DFT results

[DFT (PBEsol)] β-NaFeO2-type MgSiN2, (100)-plane biaxial strain: -1%: calculated lowest direct band-gap energy E_dir = 4.592 eV; vs measured: MgSiN2 (Pna21): smallest direct gap 6.35 eV (film, optical transmittance)